First-principles data

DFT-PBE predicts that SiC (Imm2) has an a-axis length of 3.114 angstrom, a lattice constant b of 15.34 angstrom, a unit-cell edge length c of 4.624 angstrom, a mass density of 3.015 g/cm^3, a ⟨d<sub>NN</sub>⟩ of 1.782 angstrom and a smallest separation between any silicon atom and another atom of 1.897 angstrom. Measurements on SiC (6H, P63mc) find a density of 3.211 g/cm³ (293 K). DFT-PBEsol predicts that Na<sub>2</sub>CoGaO<sub>4</sub> (C2/m) has an a-axis length of 10.61 angstrom, a lattice constant b of 2.939 angstrom, a unit-cell edge length c of 5.080 angstrom, a mass density of 5.066 g/cm^3, a ⟨d<sub>NN</sub>⟩ of 2.044 angstrom and a β angle of the conventional unit cell of 99.01 degrees. DFT-r2SCAN gives Mg2Pb (Fm-3m) an a-axis length of 6.821 angstrom, a mass density of 5.355 g/cm^3 and a ⟨d<sub>NN</sub>⟩ of 2.953 angstrom. In experiments on it, a = 6.836 Å (antifluorite, 298 K) and the density is 5.1 g/cm³ (antifluorite). DFT-PBE gives Ir3Ge7-type Mo<sub>3</sub>Sb<sub>7</sub> (2 GPa) an a-axis length of 9.608 angstrom, a mass density of 8.539 g/cm^3, a ⟨d<sub>NN</sub>⟩ of 2.811 angstrom, a minimum distance from Mo to its nearest neighbors of 2.799 angstrom, a longest Mo–neighbour distance in the first coordination sphere of 3.028 angstrom and a (V − V<sub>0</sub>)/V<sub>0</sub> of -1.775 %. When Mo3Sb7 (Im-3m) at ambient pressure is measured, a = 9.569 Å (Guinier X-ray powder diffraction). DFT-PBE predicts that Bi2TiAlO6 (P4/mmm) (P = 3 GPa) has an a-axis length of 3.875 angstrom, a unit-cell edge length c of 7.727 angstrom, a mass density of 8.428 g/cm^3, a ⟨d<sub>NN</sub>⟩ of 2.065 angstrom, a minimum distance from Bi to its nearest neighbors of 2.655 angstrom and a longest Bi–neighbour distance in the first coordination sphere of 2.819 angstrom. DFT-PBE gives Rb2ClBr (P4/mmm) an a-axis length of 4.098 angstrom, a unit-cell edge length c of 8.203 angstrom, a mass density of 3.450 g/cm^3, a ⟨d<sub>NN</sub>⟩ of 3.531 angstrom, a minimum distance from Cl to its nearest neighbors of 3.511 angstrom and a longest Cl–neighbour distance in the first coordination sphere of 3.511 angstrom. DFT-PBEsol predicts that Ni4AgCuSn2 (R-3m) (+0.75% uniaxial strain along [0001]) has an a-axis length of 4.223 angstrom, a unit-cell edge length c of 21.01 angstrom, a mass density of 9.884 g/cm^3, a ⟨d<sub>NN</sub>⟩ of 2.544 angstrom, a minimum distance from Sn to its nearest neighbors of 2.551 angstrom and a longest Sn–neighbour distance in the first coordination sphere of 3.005 angstrom. DFT-PBE predicts that ScInO3 (R3c) has an a-axis length of 5.459 angstrom, a unit-cell edge length c of 14.62 angstrom, a mass density of 5.488 g/cm^3, a ⟨d<sub>NN</sub>⟩ of 2.091 angstrom, a minimum distance from Sc to its nearest neighbors of 2.076 angstrom and a longest Sc–neighbour distance in the first coordination sphere of 2.220 angstrom. DFT-PBE predicts that CuAlCr<sub>4</sub>S<sub>8</sub> (F-43m) (+0.5% biaxial strain parallel to (111)) has an a-axis length of 9.983 angstrom, a mass density of 3.705 g/cm^3, a ⟨d<sub>NN</sub>⟩ of 2.325 angstrom, a minimum distance from S to its nearest neighbors of 2.295 angstrom, a longest S–neighbour distance in the first coordination sphere of 2.460 angstrom and an out-of-plane strain ε<sub>⊥</sub> for the (111) orientation of -0.360 %. In the lab, unstrained CuAlCr4S8 (cubic breathing pyrochlore (A-site ordered spinel), F-43m) shows a = 9.903 Å (25 K, powder XRD). DFT-PBEsol predicts that Ga3P2As (P3m1) has an a-axis length of 3.898 angstrom, a unit-cell edge length c of 9.552 angstrom, a mass density of 4.572 g/cm^3 and a ⟨d<sub>NN</sub>⟩ of 2.369 angstrom. DFT-PBE predicts that ordered Sn<sub>0.375</sub>Si<sub>0.125</sub>Ge<sub>0.5</sub> (Amm2) has an a-axis length of 4.287 angstrom, a lattice constant b of 8.584 angstrom, a unit-cell edge length c of 12.19 angstrom, a mass density of 4.994 g/cm^3, a ⟨d<sub>NN</sub>⟩ of 2.567 angstrom and a minimum distance from Sn to its nearest neighbors of 2.631 angstrom. DFT-PBE gives Hf<sub>6</sub>ZrC<sub>7</sub> (R-3m) an a-axis length of 3.293 angstrom, a unit-cell edge length c of 56.45 angstrom, a mass density of 11.71 g/cm^3 and a ⟨d<sub>NN</sub>⟩ of 2.326 angstrom. DFT-PBEsol gives hcp Cd (P63/mmc) (at 2 GPa) an a-axis length of 2.951 angstrom, a unit-cell edge length c of 5.369 angstrom, a mass density of 9.220 g/cm^3, a ⟨d<sub>NN</sub>⟩ of 2.951 angstrom, a minimum distance from Cd to its nearest neighbors of 2.951 angstrom and a longest Cd–neighbour distance in the first coordination sphere of 3.179 angstrom. In the lab, Cd (P63/mmc) at ambient pressure shows a = 2.98 Å. In the lab, Cd (hcp, P63/mmc) at ambient pressure shows a density of 8650 kg/m³ (293 K). DFT (LDA) predicts that tetragonal EuTiO<sub>3</sub> has an a-axis length of 5.368 angstrom, a unit-cell edge length c of 7.779 angstrom, a mass density of 7.342 g/cm^3, a ⟨d<sub>NN</sub>⟩ of 2.044 angstrom, a minimum distance from O to its nearest neighbors of 1.938 angstrom and a longest O–neighbour distance in the first coordination sphere of 1.945 angstrom. Measurements on it find a = 5.512, c = 7.816 Å (tetragonal perovskite, 100 K, synchrotron powder XRD). Measurements on EuTiO3 (perovskite type, Pm-3m) find a density of 6.952 g/cm³ (X-ray cell volume). DFT-PBE predicts that FeBC (P63mc) (-0.5% biaxial strain in the (11-20) plane) has an a-axis length of 2.713 angstrom, a unit-cell edge length c of 7.448 angstrom, a mass density of 5.486 g/cm^3, a ⟨d<sub>NN</sub>⟩ of 1.744 angstrom, a minimum distance from Fe to its nearest neighbors of 2.022 angstrom and a longest Fe–neighbour distance in the first coordination sphere of 2.319 angstrom. DFT-PBE predicts that SnSb2S2Te2 (I-4m2) has an a-axis length of 6.035 angstrom, a unit-cell edge length c of 11.12 angstrom, a mass density of 5.587 g/cm^3 and a ⟨d<sub>NN</sub>⟩ of 2.873 angstrom. DFT-PBEsol gives Ni<sub>3</sub>Zn<sub>3</sub>GaSb (Amm2) an a-axis length of 4.225 angstrom, a lattice constant b of 5.417 angstrom, a unit-cell edge length c of 9.434 angstrom, a mass density of 8.671 g/cm^3 and a ⟨d<sub>NN</sub>⟩ of 2.505 angstrom. DFT-r2SCAN predicts that ordered CdS<sub>0.25</sub>Se<sub>0.25</sub>Te<sub>0.5</sub> (P3m1) (-0.75% biaxial strain parallel to (0001)) has an a-axis length of 4.414 angstrom, a unit-cell edge length c of 14.61 angstrom, a mass density of 5.497 g/cm^3, a ⟨d<sub>NN</sub>⟩ of 2.674 angstrom, a minimum distance from Se to its nearest neighbors of 2.654 angstrom and a longest Se–neighbour distance in the first coordination sphere of 2.681 angstrom. PBE+U predicts that Na<sub>2</sub>CoV<sub>3</sub>O<sub>10</sub> (Pm) has an a-axis length of 5.212 angstrom, a lattice constant b of 3.588 angstrom, a unit-cell edge length c of 11.62 angstrom and a β angle of the conventional unit cell of 90.30 degrees. DFT-PBE gives Ba<sub>3</sub>Cd<sub>2</sub>Sb<sub>4</sub> (C2/m) (+1% uniaxial deformation along [010]) an a-axis length of 18.10 angstrom, a lattice constant b of 4.982 angstrom, a unit-cell edge length c of 7.785 angstrom, a mass density of 5.736 g/cm^3, a ⟨d<sub>NN</sub>⟩ of 3.143 angstrom and a minimum distance from Ba to its nearest neighbors of 3.480 angstrom. Measurements on Ba3Cd2Sb4 (C2/m) find a = 17.835, b = 4.867, c = 7.684 Å (120 K, X-ray diffraction, on the paper's own axes). DFT-PBEsol predicts that WTiNb2O8 (Pm) (-1% uniaxial strain along [001]) has an a-axis length of 4.868 angstrom, a lattice constant b of 2.871 angstrom, a unit-cell edge length c of 9.593 angstrom, a mass density of 6.758 g/cm^3, a ⟨d<sub>NN</sub>⟩ of 1.979 angstrom and a minimum distance from W to its nearest neighbors of 1.951 angstrom. DFT-PBE gives TiMoN<sub>2</sub> (P3m1) an a-axis length of 3.093 angstrom, a unit-cell edge length c of 5.790 angstrom, a mass density of 5.949 g/cm^3 and a ⟨d<sub>NN</sub>⟩ of 1.949 angstrom. DFT-PBEsol gives CoFe (Pm-3m) (+1% uniaxial deformation along [111]) an a-axis length of 2.802 angstrom, a mass density of 8.661 g/cm^3, a ⟨d<sub>NN</sub>⟩ of 2.420 angstrom, a minimum distance from Co to its nearest neighbors of 2.420 angstrom, a longest Co–neighbour distance in the first coordination sphere of 2.447 angstrom and a mean ε<sub>trans</sub> of -0.225 %. As measured, unstrained CoFe (wairauite, Pm-3m) has a density of 8.2 g/cm³. As measured, unstrained CoFe (B2, Pm-3m) has a = 2.85 Å (298 K). DFT (LDA) predicts that ZrGe<sub>5</sub>N<sub>8</sub> (R-3m) has an a-axis length of 5.915 angstrom, a unit-cell edge length c of 14.45 angstrom, a mass density of 6.446 g/cm^3 and a ⟨d<sub>NN</sub>⟩ of 1.931 angstrom.